Simulation summary

With RPA@r²SCAN, we obtain for Zr$_2$TiSnO$_8$ [C222] a ZrTiO$_4$–ZrSnO$_4$ mixing energy (I$\bar{4}$m2 endmembers as reference) of 1.884 meV atom⁻¹.
With GGA-PBEsol, we obtain for the (11-20) surface of Ta4GaAlC2 [P-6m2] (6.2 Å film) a surface energy γ of 2.99 J/m².
Calculations on the (100) face of HfPtPdCu [I$\bar{4}$m2] (5.9 Å thick film) with SOGGA yield a work function Φ of 4.40 eV.
Calculations on YAgSSe [R$\bar{3}$m] with DFT-LDA yield an E$_f$ of -1.33 eV atom⁻¹.
With HSE06 hybrid DFT, we obtain for Sn$_4$RuP$_4$ [P1] a calculated band gap of 1.35 eV.
Calculations on a neutral Te vacancy (site 1 of 2) in Y8As3Te4S [R-3m] (32-atom cell, from the pure elements) with GGA-PBEsol yield a formation energy of 3.65 eV.
With DFT-LDA, we obtain for Nb$_4$W$_3$Mo$_4$ [C2/m] a mean density of states in a window of roughly ±0.4 eV centred on E$_F$ of 0.545 states/eV per atom.
With r2SCAN meta-GGA, we obtain for a neutral Pd antisite on the Y site (Pd$_{\mathrm{Y}}$) in YPd$_4$Al$_3$ [R$\bar{3}$m] (supercell size: 32 atoms) an average displacement of first-nearest-neighbor atoms away from the defect site of -0.049 Å and a largest displacement of a host atom of 0.071 Å.
Calculations on CdHg2ZnS4 [P3m1] with Stillinger-Weber (force field) yield an average volume per atom of 23.6 Å^3/atom.
Calculations on the (0001) face of Ti$_6$Al$_2$O [P$\bar{3}$m1] (4.6 Å thick film) with PBEsol+DMFT yield a long-time d-shell moment in the paramagnet (maximum over sites) of 0.396 Bohr magnetons, a maximum instantaneous local moment of a d shell of 1.690 Bohr magnetons and a quasiparticle mass renormalisation of 1.358.
Calculations on ScHfSn [P4/nmm] with GGA-PBEsol yield an average volume per atom of 22.6 Å^3/atom.
Calculations on the (10$\bar{1}$0) face of Co$_3$AuSn$_2$ [P$\bar{3}$m1] (11.2 Å thick film) with r²SCAN+rVV10 (remark: doubtful: it includes the strain energy of another functional's geometry) yield a surface energy γ of 1.34 J/m².
Calculations on a Se substitutional on Si (Se$_{\mathrm{Si}}$) in stishovite (silica) [P4$_2$/mnm] (Se doping level: 6.25%) with HISS yield a calculated largest gap near E$_F$ of 5.663 eV and a calculated gap between the highest occupied and lowest unoccupied levels of 5.663 eV. Experiment gives undoped SiO2 (P42/mnm) an optical gap of 8.75 eV (single crystal, 290 K, optical absorption threshold).
With r2SCAN meta-GGA, we obtain for Mg3Pd2Ag3 [P-62m] a lattice parameter a of 7.294 Å and a c of 2.976 Å.
With r2SCAN meta-GGA, we obtain for the (11$\bar{2}$0) face of BaMnPtO$_6$ [P312] (5.1 Å thick film) a maximum site-projected spin moment of 1.588 Bohr magnetons.
Calculations on Fe$_3$RuP$_4$ [C2] with GGA-PBEsol yield an E$_f$ of -0.46 eV atom⁻¹.